DFT-LDA gives magnesium monoxide (MgO) (space group P4₂/mnm, tetragonal) an average volume per atom of 12.0 Å³/atom. As measured, MgO (Fm-3m) has a volume of 9.35 Å³/atom (300 K, diffraction).
SOGGA predicts that BaAu₂Zn₂ (space group I4/mmm, tetragonal) has an average volume per atom of 21.8 Å³/atom.
BLYP predicts that AgIr₇ (space group P4/mmm, tetragonal) has an average volume per atom of 15.8 Å³/atom.
HSE06 hybrid DFT gives Rb₂AuH₅ (space group I4mm, tetragonal) an average volume per atom of 20.2 Å³/atom.
r2SCAN meta-GGA gives Ag₂VPO₆ (space group C2/m, monoclinic) (under an applied pressure of 6 GPa) an average volume per atom of 11.4 Å³/atom. When Ag2VPO6 (C2/m) at ambient pressure is measured, the volume is 12.33 Å³/atom (diffraction).
HSE06 hybrid DFT predicts that Mn₂CoSn (space group F4̄3m, cubic) (biaxial ε∥ = +1%, (111) plane) has an average volume per atom of 15.4 Å³/atom.
DFT (PBEsol) predicts that YNb₂Al₄ (space group I4/mmm, tetragonal) has an average volume per atom of 18.2 Å³/atom.
PET-OMAD-S+D3(BJ) (machine-learned potential) gives orthorhombic hydrogen chloride (under an applied pressure of 1 GPa) an average volume per atom of 15.3 Å³/atom. In experiments on HCl (Cmc21) at ambient pressure, the volume is 19.77 Å³/atom (diffraction).
DFT (PBEsol) gives Au₂Ge₂BiSb (space group Pm, monoclinic) (-0.5% [001] uniaxial strain) an average volume per atom of 22.2 Å³/atom.
GAM gives Cd2Zn3Te5 (space group I-4m2) an average volume per atom of 34.3 Å³/atom.
DFT (PBEsol) predicts that Cs2RuBr6 (space group Fm-3m) has an average volume per atom of 32.4 Å³/atom.
PET-OMat-S (machine-learned potential) gives Nb5Cr (space group P4/mmm) an average volume per atom of 17.2 Å³/atom.